How well do first-principles methods describe MnSb4O6Cl2 (P212121)?

Volume: calculated: r²SCAN+U 18.6 Å³/atom | measured: 18.14 Å³/atom (293 K, diffraction)